Computed values

Crystal	Space group	System	Method	Result	measured
Ba3VSiO7	P21	-	r²SCAN+U	computed Eg^dir 1.93 eV	-
ScMoO2(OH)2	Fdd2	-	r²SCAN+U	volume 9 Å3/atom	-
ZnIn2S4	P63mc	-	HSE06	computed energy band gap 1.1 eV	band gap = 2.4 eV (hexagonal, powder, UV-vis diffuse reflectance)
thallium indium selenide	I-4m2	element: Tl	a learned potential, harmonic, on a structure that the potential relaxed and DFT didn't	minimum optical mode frequency at Γ from a machine-learning force field (MLFF, imaginary modes negative) 36 cm^-1; highest zone-centre mode wavenumber from an ML force field neglecting LO/TO splitting 219 cm^-1; minimum phonon frequency over cell-doubling q-points with a machine-learned interatomic potential (negative values denote imaginary frequencies) 22 cm^-1; imaginary soft-mode frequency from an ML potential (most negative value, 0 if none) 0 cm^-1; maximum phonon frequency (machine-learning potential) 249 cm^-1; first moment of the normalised phonon DOS from a machine-learned potential 106 cm^-1	-
AlCd2CsTe4	P2	-	r2SCAN	computed Eg^dir 2.17 eV	-
SnBiSrI4	R-3m	-	r²SCAN+rVV10	volume 42 Å3/atom	-
K2P2S6	Immm	gap: HSE06, wavelength: 589, thickness: 500	an independent-particle absorption spectrum (r²SCAN+rVV10, shifted to HSE06's gap)	computed optical absorption edge minus bandgap 0.28 eV; spread of the absorption onset energy E_onset between polarisations 0.37 eV; absorption coefficient at 589 nm 0.00 per μm; maximum theoretical power conversion efficiency (PCE) of a solar absorber layer 500 nm thick 6.1 %; real refractive index (589 nm) 2.21; optical anisotropy Δn (589 nm) 0.259	-
Ba5I8Cl2	Immm	-	PBE	volume 55 Å3/atom	-